{"compound": "ordered In0.75Ga0.25Se", "system": "2D form, +1.2% uniaxial strain in its plane, at right angles to a shortest lattice vector", "method": "HSE06@PBE", "computed minimum direct band gap [eV]": 2.093}
{"compound": "NiV2S4", "space_group": "C2/m", "system": "+1.12% shear strain between [100] and [010]", "method": "DFT (PBE)", "density of states within about 0.2 eV of the Fermi energy [states/eV per atom]": 0.784, "E_strain [meV atom⁻¹]": 0.239, "shearing stress [GPa]": 0.467}
{"compound": "MnPtNi2", "space_group": "Cmmm", "method": "DFT (LDA)", "remark": "not the ground state", "computed band gap [eV]": 0.00}
{"compound": "Li5ZrNAs2", "space_group": "P4/mmm", "method": "MACE-MPA-0 (machine-learned potential)", "remark": "without LO-TO splitting", "highest-frequency Γ mode without LO–TO splitting [1/cm]": 521}
{"compound": "titanium(III) nitride", "method": "vdW-DF-C09", "atomic volume [Å^3/atom]": 9.4, "lab value": "volume = 9.49 Å³/atom (diffraction)"}
{"compound": "anatase titanium(IV) oxide", "space_group": "I4_1/amd", "system": "-1.2% biaxial strain in the (001) plane", "method": "DFT (PBEsol)", "harmonic mean of the directional hole effective masses [m0]": 1.454, "E_strain [meV atom⁻¹]": 2.986, "average in-plane stress (tensile positive) [GPa]": -3.310, "lab value": "unstrained TiO2 (anatase, I41/amd): hole mass = 0.8 m_e (298 K)"}
{"compound": "ordered Cd0.5Hg0.5Co2O4", "space_group": "F-43m", "method": "DFT (PBE)", "conduction-band effective mass [m0]": 0.80}
{"compound": "ordered InGa0.5Al0.5O3", "space_group": "P-6m2", "method": "DFT (PBEsol)", "Hill-averaged shear modulus G_H [GPa]": 82.80, "polycrystalline Young's modulus (Hill) [GPa]": 217.1, "elastic constant C11 [GPa]": 287.7, "elastic constant C12 [GPa]": 152.7, "elastic constant C13 [GPa]": 135.9}
{"compound": "CsRbClI", "space_group": "R3m", "method": "PET-OMAD-S (machine-learned potential)", "lowest q = 0 optical phonon frequency ν_opt (minus sign if imaginary) [1/cm]": 49.50}
{"compound": "nickel monosilicide", "space_group": "Pmmn", "system": "+1.2% uniaxial strain along [010]", "method": "DFT (PBEsol)", "lowest q = 0 optical phonon frequency ν_opt (minus sign if imaginary) [1/cm]": 175.4}
{"compound": "ordered Cd0.5Zn0.5SiO3", "space_group": "R3", "method": "DFT (PBEsol)", "formation energy from the elements [eV atom⁻¹]": -2.16}
{"compound": "TaNbO5", "space_group": "Pm", "method": "DFT (PBE)", "formation energy from the elements [eV atom⁻¹]": -2.76}
{"compound": "Sc5N3P2", "space_group": "R-3m", "method": "DFT (LDA)", "formation energy from the elements [eV atom⁻¹]": -1.89}
{"compound": "MgZn2O3", "space_group": "I-4m2", "system": "+1% biaxial strain in the (100) plane, other dimensions held", "method": "PET-MAD-S 1.6 (machine-learned potential)", "E_strain [meV atom⁻¹]": 2.282, "average in-plane stress (tensile positive) [GPa]": 3.039}
{"compound": "Zr3CrN4", "space_group": "C2/m", "system": "at 10 GPa", "method": "hybrid DFT (HSE06)", "computed band gap [eV]": 0.00}
{"compound": "ordered Hf0.25Zr0.75N", "space_group": "Cmmm", "system": "+1.6% biaxial strain in the (010) plane, other dimensions held", "method": "DFT (PBEsol)", "computed band gap [eV]": 0.00}